Computed values

formula & symmetry & case & functional & remark & enthalpy of formation [eV per atom] & experiment \\
\hline
Ti$_3$Ag & Pm$\bar{3}$m, no. 221 & - & DFT-PBE & - & 0.09 & - \\
beta-silicon nitride & - & input structure in space group P63/m & TPSS & doubtful: it includes the strain energy of another functional's geometry & -1.17 & formation enthalpy -828 kJ/mol (powder, 298.15 K, fluorine combustion calorimetry) \\
ordered In$_{0.5}$Al$_{0.25}$Ga$_{0.25}$Sb$_{0.5}$As$_{0.5}$ & Fmm2, no. 42 & - & MACE-MPA-0 (machine-learned potential) & - & -0.20 & - \\
L12 LaSn3 & Pm-3m & - & PET-MAD-S 1.6 (machine-learned potential) & - & -0.59 & formation enthalpy -60.25 kcal/mol (AuCu3 type, 298 K, DTA) \\
SnHfO$_4$ & P2$_1$/c, no. 14 & - & MACE-MPA-0 (machine-learned potential) & - & -2.73 & - \\
Sc$_2$OsCo$_2$Ga$_{10}$ & P4/mbm, no. 127 & - & DFT-PBE & - & -0.40 & - \\
rock-salt zinc telluride & - & - & DFT-PBE & doubtful: it includes the strain energy of another functional's geometry & -0.15 & ZnTe (F-43m): formation enthalpy -117.57 kJ/mol \\
molybdenum monoarsenide (MoAs) & I4$_1$md, no. 109 & - & MS2 & - & -0.26 & - \\
LiCrAsO$_4$ & Pnma, no. 62 & - & PBE+U & - & -2.01 & - \\
ZrVSiGe & Pm & - & DFT-PBEsol & - & -0.54 & - \\
iron monosilicide (FeSi) & F$\bar{4}$3m, no. 216 & - & DFT (r2SCAN) & doubtful & 0.88 & FeSi (P213): formation enthalpy -76.9 kJ/mol, or -0.399 eV/atom (298 K) \\
TiNbRu$_2$ & P4/mmm, no. 123 & - & PET-OMat-S (machine-learned potential) & - & -0.46 & - \\